Simulation summary

monoclinic Rb2KHgInTeS3 (space group P2_1/c, monoclinic)
functional: HSE06
calculated least direct gap: 2.41 eV
calculated band gap with spin-orbit coupling: 2.25 eV

tetragonal Ba3SiTeSe4 (space group P4/ncc, tetragonal)
functional: HSE06
calculated least direct gap: 2.56 eV

Li2WO4 (space group R-3)
functional: PBE0
calculated least direct gap: 7.72 eV
calculated band gap with spin-orbit coupling: 7.64 eV
density: 4.54 g/cm³
experiment: optical gap 3.5 eV (indirect allowed Tauc fit, UV-Vis Kubelka-Munk Tauc plot)

tetragonal KAgSe (space group P4/nmm, tetragonal)
functional: HSE06
calculated least direct gap: 1.43 eV
calculated band gap with spin-orbit coupling: 1.34 eV

rhombohedral Ca2ScTaO6 (space group R3, rhombohedral)
functional: HSE06
calculated least direct gap: 5.82 eV

orthorhombic Y3SbO6 (space group Ibca, orthorhombic)
functional: HSE06
calculated least direct gap: 3.22 eV
calculated band gap with spin-orbit coupling: 3.14 eV
density: 5.34 g/cm³
energy above competing phases: 165 meV/atom

orthorhombic CdZnTe2 (space group Pna2_1, orthorhombic)
functional: HSE06+D3
calculated least direct gap: 2.04 eV
calculated band gap with spin-orbit coupling: 1.73 eV
density: 5.92 g/cm³
energy above competing phases: 8 meV/atom

monoclinic Li2Ca5(CO3)6·2H2O (space group P2_1/c, monoclinic)
functional: HSE06+D3
calculated least direct gap: 6.57 eV
density: 2.47 g/cm³
energy above competing phases: 21 meV/atom

Zn2Al2Te5 (space group C2)
functional: HSE06
calculated least direct gap: 2.62 eV

orthorhombic CsHfReN4 (space group Pna2_1, orthorhombic)
functional: HSE06
calculated least direct gap: 3.00 eV

orthorhombic Sr2ScAlO5 (space group Ima2, orthorhombic)
functional: HSE06
calculated least direct gap: 4.91 eV

Sr2BiGaO6 (space group P21/c)
functional: HSE06
calculated least direct gap: 2.13 eV
calculated band gap with spin-orbit coupling: 2.13 eV
density: 7.06 g/cm³
energy above competing phases: 41 meV/atom

λ-Ta2O5 (space group Pbam)
functional: HSE06
calculated least direct gap: 3.77 eV
calculated band gap with spin-orbit coupling: 3.74 eV
density: 8.53 g/cm³
energy above competing phases: 22 meV/atom
experiment: Ta2O5 (Amm2): band gap 4.0 eV (powder, diffuse reflectance); Ta2O5 (phase not stated): band gap 3.9 eV, density 8.2 g/cm³ (printed as specific gravity)

hexagonal MgMoN2 (space group P-6m2, hexagonal)
functional: HSE06
calculated least direct gap: 2.18 eV
calculated band gap with spin-orbit coupling: 1.11 eV

orthorhombic Hg2SiO4 (space group Fddd, orthorhombic)
functional: HSE06
calculated least direct gap: 3.23 eV
calculated band gap with spin-orbit coupling: 3.24 eV
density: 7.76 g/cm³
energy above competing phases: 8 meV/atom

KNa(HNO3)4(NO3)2 (space group P1)
functional: HSE06
calculated least direct gap: 4.93 eV

Ru4TeSe7 (space group Pm)
functional: HSE06
calculated least direct gap: 1.72 eV
calculated band gap with spin-orbit coupling: 1.26 eV

monoclinic Al2V2O7 (space group C2/c, monoclinic)
functional: HSE06
calculated least direct gap: 2.66 eV
density: 3.54 g/cm³
energy above competing phases: 65 meV/atom

cubic AgAsO3 (space group Fd-3m, cubic)
functional: HSE06
calculated least direct gap: 1.20 eV
calculated band gap with spin-orbit coupling: 1.07 eV

rhombohedral LiYO2 (space group R-3m, rhombohedral)
functional: r2SCAN
calculated least direct gap: 5.50 eV

tetragonal CuMg2AlSe4 (space group I-42m, tetragonal)
functional: r2SCANh
calculated least direct gap: 2.69 eV
calculated band gap with spin-orbit coupling: 2.66 eV
density: 3.96 g/cm³
energy above competing phases: 17 meV/atom

CuAu-ordered InAlAs2 (space group P-4m2, tetragonal)
functional: HSE06
calculated least direct gap: 1.53 eV

orthorhombic Li2ZrO3 (space group Cmmm, orthorhombic)
functional: HSE06
calculated least direct gap: 5.81 eV
calculated band gap with spin-orbit coupling: 5.12 eV
experiment: Li2ZrO3 (C2/c): smallest direct gap 5.5 eV (powder, UV-vis diffuse reflectance)

monoclinic Ag2CdSiSeS3 (space group Cm, monoclinic)
functional: HSE06
calculated least direct gap: 1.99 eV
calculated band gap with spin-orbit coupling: 1.84 eV
density: 4.74 g/cm³
energy above competing phases: 25 meV/atom